* CrB-type GaSc: PBE mass density 4.72 g/cm3, energy above the lowest-energy combination of other phases -16 meV per atom, atomization energy per atom 3.98 eV/atom, DOS(E<sub>F</sub>) 0.89 per eV per atom
* rhombohedral Cd<sub>5</sub>Mn<sub>3</sub>K<sub>2</sub>P<sub>6</sub> (R3m, No. 160): r2SCAN+rVV10 (remark: the magnetic order is undecided) magnetization M 0.3 μ_B/atom
* monoclinic ZnSeO<sub>3</sub>·H<sub>2</sub>O (P2<sub>1</sub>/c, No. 14): r2SCAN+rVV10 volume per atom 11 Å3/atom
* WOF4 (I4): r2SCAN+rVV10 bulk modulus K 24 GPa
* orthorhombic BeSO<sub>4</sub> (C222<sub>1</sub>, No. 20): PBE magnetization M 0.0 μ_B/atom
* monoclinic PtKTe<sub>2</sub> (C2/m, No. 12): r2SCAN+rVV10 magnetization M 0.0 μ_B/atom
* CrNi3B4 (Pmm2): r2SCAN magnetization M 0.0 μ_B/atom
* cubic InTi<sub>3</sub>O (Pm-3m, No. 221): PBE formation energy from the elements -1.1 eV/atom
* cubic YLi<sub>2</sub>Ge (Fm-3m, No. 225): r2SCAN mass density 4.32 g/cm3, energy above the lowest-energy combination of other phases 232 meV per atom, atomization energy per atom 3.17 eV/atom, DOS(E<sub>F</sub>) 0.30 per eV per atom
* hexagonal BaMgC<sub>2</sub>O<sub>6</sub> (P6<sub>3</sub>/m, No. 176): r2SCAN formation energy from the elements -2.3 eV/atom [experimental value: BaMgC2O6 (R-3c): formation enthalpy -2351 kJ/mol (298.15 K, temperature dependence of the solubility product)]
* NaMnZr2F11 (C2/m): r2SCAN+U (remark: the magnetic order is undecided) largest site-resolved magnetic moment 4.28 μB, μ_0M_s 0.00 T, min(E<sub>non</sub>-FM) − E<sub>FM</sub> 0.0 meV per magnetic atom
* monoclinic Ba<sub>3</sub>PoO<sub>6</sub> (P2<sub>1</sub>/c, No. 14): r2SCANh calculated smallest direct gap 3.37 eV, mass density 6.64 g/cm3
* La2BiH3 (P-3m1): r2SCAN magnetization M 0.0 μ_B/atom
* orthorhombic TlNaF<sub>2</sub> (Pbcm, No. 57): r2SCAN mass density 6.26 g/cm3, energy above the lowest-energy combination of other phases 70 meV per atom, atomization energy per atom 3.58 eV/atom
* tetragonal GeSiO<sub>4</sub> (P-42<sub>1</sub>m, No. 113): r2SCANh calculated smallest direct gap 6.37 eV, mass density 2.97 g/cm3, energy above the lowest-energy combination of other phases 63 meV per atom
* MnTh2N3 (Immm): r2SCAN energy of antiparallel relative to parallel spins with identical cell and atomic positions -103.2 meV per magnetic atom, Δ(E<sub>AFM</sub> − E<sub>FM</sub>) per +1% volumetric strain 6.50 meV per magnetic atom, local moment size ratio m<sub>FM</sub>/m<sub>AFM</sub> 1.08, relative volume difference between parallel and antiparallel spin alignments (parallel minus antiparallel) 0.60 %
* LuFe4Hf3O12 (P21/m): r2SCAN+U magnetization M 0.0 μ_B/atom
* FeCr2O4 (I41/amd), start: r²SCAN: DFT (r2SCAN) r²SCAN bandgap before the G₀W₀ correction 0.63 eV
* monoclinic La<sub>4</sub>B<sub>3</sub>N<sub>6</sub> (C2/m, No. 12): r2SCANh mass density 5.60 g/cm3, energy above the lowest-energy combination of other phases 127 meV per atom
* hexagonal Ga<sub>6</sub>CaBa<sub>2</sub> (P6/mmm, No. 191): r2SCAN volume per atom 27 Å3/atom
* tetragonal CoO<sub>2</sub> (I4/m, No. 87): r2SCAN+rVV10 formation energy from the elements -1.1 eV/atom
* pyrite-type SiAs2 (Pa-3): HSE06 calculated energy gap 0.0 eV
* CdCl2-type NiCl<sub>2</sub> (R-3m, No. 166): r2SCAN+U+rVV10 fit to orders, mean field mean-field Néel temperature T_N from energy mapping 73 K
* RbKLaTaO5 (P4/nmm): r2SCAN mass density 5.36 g/cm3, atomization energy per atom 5.97 eV/atom
* tetragonal Ge<sub>3</sub>Si<sub>7</sub>O<sub>20</sub> (I-4, No. 82): r2SCAN volume per atom 15 Å3/atom
* monoclinic Ca<sub>2</sub>NaHSiO<sub>4</sub> (P2<sub>1</sub>, No. 4): r2SCAN volume per atom 14 Å3/atom
* CeZnSi (P63/mmc): r2SCAN bulk modulus K 74 GPa
* trigonal LiNaSiF<sub>6</sub> (P321, No. 150): GW (G0W0 from r2SCAN) calculated energy gap 13.7 eV
* monoclinic GaSrLiAs<sub>2</sub> (P2/m, No. 10): r2SCAN magnetization M 0.0 μ_B/atom
* cubic ZrScF<sub>6</sub> (Fm-3m, No. 225): PBE formation energy from the elements -3.7 eV/atom
* rhombohedral KTaB<sub>2</sub>O<sub>6</sub> (R-3c, No. 167): r2SCAN formation energy from the elements -2.8 eV/atom
* tetragonal Zr<sub>2</sub>GeH (I4/mcm, No. 140): r2SCAN shear elastic modulus 94 GPa, Young's modulus E 229 GPa